Simulation summary

| formula | symmetry | case | experiment | method | calculated E_gap [eV] |
|---|---|---|---|---|---|
| Na4TiS4 | #121 | - | - | DD-r²SCANH | 5.0 |
| CdSbSe2I | C2/m | - | - | r2SCAN meta-GGA | 1.4 |
| Ni7PdZn8 | #123 | ISPIN = 1 | - | r2SCAN meta-GGA | 0.0 |
| K2TiO2F2 | #42 | - | - | r²SCAN+rVV10 | 2.4 |
| cesium nonachlorodibismuthate | #164 | - | Cs3Bi2Cl9 (Pnma): optical gap 3.02 eV (UV-vis absorption) | an optimally tuned hybrid with spin-orbit coupling | 3.9 |
| Li2MgZrS4 | #12 | - | - | DD-r²SCANH with spin-orbit coupling | 2.6 |
| BiInTe3 | #160 | - | - | HSE06 hybrid DFT | 1.4 |
| cesium dititanate | #215 | - | - | HSE06 hybrid DFT | 5.2 |
| CsTaO2F2 | #189 | - | - | DD-RSH-CAM with spin-orbit coupling | 7.0 |
| K3BP2 | #15 | - | - | DD-r²SCANH | 3.2 |
| potassium hexafluoroarsenate | #148 | - | - | r2SCAN meta-GGA | 6.5 |
| NaNbO2 | #194 | - | - | HSE06 hybrid DFT | 2.2 |